Compound & Symmetry & Case & Method & Remark & Result & experiment \\
\hline
C14 Laves phase CaLi2 & - & - & r²SCAN & - & formation energy -0.02 eV/atom & formation enthalpy = -8.701 kJ/mol (solution calorimetry in liquid Sn) \\
chalcopyrite copper gallium selenide & I-42d & - & GGA-PBE & - & formation energy -0.48 eV/atom & formation enthalpy = -316.6 kJ/mol \\
SrSiO3 & Pm-3m & neutral Si vacancy, 40-atom cell & r²SCAN & doubtful: the moment doesn't fit the electron count, so bands are partly filled on this k-mesh & net spin moment of the cell 2.956 μB; largest spin moment on one atom 0.194 μB & - \\
P4TlY3Zn & P-43m & neutral vacant zinc site, relative to the pure elements, supercell of 36 atoms & GGA-PBE & - & formation energy 2.76 eV & - \\
AuLiO & I4/mmm & (100) surface plane, 4.6 Å thick film & GGA-PBE & - & mean distance to the nearest neighbour 1.942 Å; distance between the film's outermost nuclei 2.892 Å; shortest distance between two atoms 1.507 Å & - \\
tricopper silicide (Cu3Si) & I4/mmm & - & revPBE & doubtful: it includes the strain energy of another functional's geometry & formation energy 0.00 eV/atom & Cu3Si (phase not stated): formation enthalpy = -13.6 kJ/mol \\
InGa2P3 & I-4m2 & neutral Ga vacancy, 30-atom cell & r²SCAN & - & mean outward shift of the defect site's first shell of neighbours -0.121 Å; largest shift of a host atom 0.192 Å & - \\
Ru3Ta & Pm-3m & neutral tantalum-on-ruthenium antisite defect, supercell size: 32 atoms, chemical potential limit: Ru-rich & GGA-PBE & - & formation energy 1.02 eV & - \\
Pb4HfZrTi2O12 & I4mm & - & LDA+U & - & volume 13.0 Å³/atom & - \\
Ga2InP2Sb & P3m1 & - & GGA-PBEsol & - & formation energy -0.13 eV/atom & - \\
tetragonal yttrium oxychloride & - & neutral hydrogen interstitial, relative to the pure elements, supercell of 24 atoms & MACE-MPA-0 (machine-learned potential) & - & formation energy 1.17 eV & - \\
GeLi4O2S2 & Cmcm & - & GGA-PBE & doubtful: the cell and its end members may not have kept one structure & energy of mixing from Li4GeO4 and Li4GeS4 in the Cmcm structure 84.13 meV/atom & - \\
Al6As4PSb & Cm & - & GGA-PBE & - & mean distance from Sb to its 4 nearest neighbours 2.639 Å; mean distance from P to its 4 nearest neighbours 2.419 Å & - \\
Ga5InS2Se4 & Cm & - & PET-OMat-S+D3(BJ) (machine-learned potential) & - & volume 24.3 Å³/atom & - \\
Hf3TiC2N2 & P4mm & - & vdW-DF-C09 & - & density of states within about 0.2 eV of the Fermi level 0.244 states/eV per atom & - \\
GeS2Sn & P21/m & - & rev-vdW-DF2 & - & mean spacing of the layers 11.02 Å & - \\